With PET-OMAD-S (machine-learned potential), we obtain for scandium monosulfide (ScS) (P63/mmc) a shear modulus (Hill average) of 54.98 GPa, a Young's modulus (Hill average) of 138.8 GPa, an elastic constant C11 of 142.7 GPa, an elastic constant C12 of 49.40 GPa, an elastic constant C13 of 85.46 GPa and an elastic constant C33 of 169.2 GPa.
With PET-OMat-S (machine-learned potential), we obtain for the nickel silver germanide Ni2AgGe (Fm-3m) (remark: without LO-TO splitting) a highest zone-center phonon frequency of 212 cm-1.
With PET-OMAD-S (machine-learned potential), we obtain for B2 Mo0.5W0.5 a transverse speed of sound in a polycrystal of 2.680 km/s and an elastic Debye temperature of 358.8 K.
With GGA-PBEsol, we obtain for sodium telluride (Na2Te) (Fm-3m) a lowest optical phonon at the zone centre (negative if imaginary) of 137.5 cm⁻¹, a mean lattice thermal conductivity at 300 K of 3.376 W/(m K) and a mean lattice thermal conductivity at 300 K with a single isotope of each element of 3.406 W/(m K).
Calculations on rocksalt niobium carbide (Fm-3m) (external pressure of 10 GPa) with GGA-PBEsol yield a volume of 11 Å³/atom. Experiment gives NbC (Fm-3m) at ambient pressure a volume of 11.16 Å³/atom (diffraction).
With GGA-PBE, we obtain for CSi5 (I-4m2) a theoretical band gap of 0.0 eV.
With SevenNet-l3i5 (machine-learned potential), we obtain for the Au-Cd compound AuCd (P63/mmc) a volume of 23 Å³/atom. Measurements on AuCd (Pm-3m) find a volume of 18.30 Å³/atom (diffraction).
With LDA, we obtain for inverse perovskite Ti3InC a density of states within about 0.2 eV of the Fermi level of 0.670 states/eV per atom, a shear modulus (Hill average) of 102.3 GPa, a Young's modulus (Hill average) of 256.0 GPa, an elastic constant C11 of 340.7 GPa, an elastic constant C12 of 87.35 GPa and an elastic constant C44 of 88.62 GPa.